First-principles data

* rock-salt InN in Fm-3m, at 1 GPa: HSE06 computed minimum direct band gap 2.043 eV; vs observed: InN (P63mc) at ambient pressure: band gap 0.7 eV (300 K, direct)
* triclinic C₈H₈OS₂ in P1̄, #2, biaxial ε∥ = +1%, (001) plane: HSE06+D3(BJ) computed minimum direct band gap 2.869 eV, E_strain 0.139 meV/atom, mean in-plane stress (negative in compression) 0.248 GPa
* cubic UPdCu₄ in F4̄3m, #216: HSE06 computed minimum direct band gap 0.557 eV
* urea phase I (CH₄N₂O): QSGW computed minimum direct band gap 8.978 eV; vs observed: optical gap 6.18 eV (optical data)
* monoclinic InAl₅P₂As₄ in Cm, #8: HSEsol computed minimum direct band gap 2.204 eV
* Sc6WO12 in R-3, at 3 GPa: r2SCAN computed minimum direct band gap 3.722 eV
* trigonal ScInPbBr₆ in P312, #149: PBEsol computed minimum direct band gap 2.395 eV
* monoclinic Li₃SbO₄ in C2/m, #12: GW (G₀W₀@r2SCAN) computed minimum direct band gap 5.194 eV